compound	space group	case	method	remark	result	experiment
AgIO₄	I4̄2m	under biaxial strain of -0.5% in the (001) plane	MACE-MPA-0+D3(BJ) (machine-learned potential)	doubtful: it relaxed to a cell whose proportions differ from the given one's by over 8%	volume per atom 16.6 Å^3/atom	unstrained AgIO4 (I41/a): volume 14.51 Å³/atom (diffraction)
AuAgHg6	R-3m	-	r2SCAN+rVV10	-	DOS near E_F (about ±0.2 eV) 0.308 states/eV per atom	-
GeSSe	-	freestanding sheet, biaxially strained in plane by -1.5%	GGA-PBE	doubtful	VBM depth below vacuum 5.84 eV	-
Co₄MoNi₂Ta	Amm2	under biaxial strain of -0.8% in the (010) plane	DFT-LDA	-	a 4.017 angstrom; b lattice parameter 5.128 angstrom; c-axis length 8.563 angstrom; theoretical density 11.86 g/cm^3; mean distance to the closest neighbouring atom 2.431 angstrom; d_min(Ni–first shell) 2.391 angstrom	-
LiZnSb	P63mc	-2.4% uniaxial strain along [010]	DFT-LDA	-	strain averaged over the two transverse directions 0.684 %	-
O₄SiSn	Cmmm	uniaxial [100] strain of -1%	GGA-PBE	-	a 6.265 angstrom; b lattice parameter 6.501 angstrom; c-axis length 2.994 angstrom; theoretical density 5.741 g/cm^3; mean distance to the closest neighbouring atom 1.847 angstrom; d_min(Si–first shell) 1.758 angstrom	-
LaS₃Y	P3m1	uniaxial strain ∥ [0001]: +3.6%, transverse dimensions constant	PET-OMAD-S (machine-learned potential)	-	strain-induced change in total energy 7.130 meV per atom; longitudinal stress in uniaxial tension (+) or compression (−) 2.471 GPa	-
GeTe	-	freestanding sheet	DFT-LDA	-	VBM depth below vacuum 4.28 eV	-
As₂CaCd₂	P3̄m1	under biaxial strain of +3% in the (0001) plane	WC	-	volume per atom 24.5 Å^3/atom	unstrained As2CaCd2 (P-3m1): volume 23.99 Å³/atom (diffraction)
zinc-blende AlAs	-	under biaxial strain of +1% in the (001) plane	GFN1-xTB (tight binding)	-	volume per atom 21.9 Å^3/atom	unstrained AlAs (F-43m): volume 22.67 Å³/atom (diffraction)
TiNiSi4	P4/mmm	on the lattice of CoNiSi4	r²SCAN	-	DOS near E_F (about ±0.2 eV) 0.372 states/eV per atom	-
InGaSeTe	Ima2	-	MACE-MPA-0 (machine-learned potential)	-	formation enthalpy -0.41 eV atom⁻¹	-
Ga2AlN3	R3	-	GGA-PBEsol	-	theoretical direct gap E_g,dir 2.569 eV	Ga2AlN3 (alloy, P63mc): band gap 4.09 eV (film, photoluminescence peak)
AlGa₂InO₆	R3	under biaxial strain of -2% in the (0001) plane	PET-OMat-S (machine-learned potential)	-	strain-induced change in total energy 11.44 meV per atom; direction-averaged in-plane stress σ_ip (positive for tension) -8.854 GPa	-
Si₂Sn	Fm3̄m	-	GFN1-xTB (tight binding)	-	energy relative to the Imm2 phase 700.7 meV per atom	-
Sn3STe2	P-3m1	-1% uniaxial strain along [0001]	SevenNet-0 (machine-learned potential)	-	lowest Γ-point phonon frequency excluding acoustic modes (imaginary reported as negative) -55.90 cm-1	-
NiAs-type PtSn	P6₃/mmc	-	SCAN	-	DOS near E_F (about ±0.2 eV) 0.334 states/eV per atom; ⟨v_F⟩ 10.52 10⁵ m/s	-
Br₂GeI₂Pb	R3̄m	-	rev-vdW-DF2	-	CBM effective mass 0.44 m_e	-
CuO₄Sn₃	P4mm	keeping the CdSn₃O₄ lattice	rev-vdW-DF2	-	DOS near E_F (about ±0.2 eV) 0.241 states/eV per atom	-
LaLiMo₂O₈	I4̄	at 4 GPa	GGA-PBE	doubtful	hole conductivity effective mass (directional harmonic mean) 2.086 m_e	-
3C-CSi	-	uniaxial [110] strain of +2.4%	Tersoff (force field)	-	strain-induced change in total energy 8.879 meV per atom; longitudinal stress in uniaxial tension (+) or compression (−) 11.66 GPa	-
diopside (CaMgO₆Si₂)	C2/c	under biaxial strain of +2% in the (001) plane, other dimensions fixed	GGA-PBEsol	-	CBM effective mass 0.43 m_e	-
Ge₂NbSi₂Ti₃	Pmm2	under biaxial strain of +1.6% in the (001) plane	r²SCAN	-	a 2.985 angstrom; b lattice parameter 8.566 angstrom; c-axis length 5.017 angstrom; theoretical density 5.669 g/cm^3; mean distance to the closest neighbouring atom 2.717 angstrom; d_min(Si–first shell) 2.701 angstrom	-
Ba₂MnO₆Ti	Fm3̄m	-	HSE	not the ground state	largest on-site spin moment 2.903 Bohr magnetons	-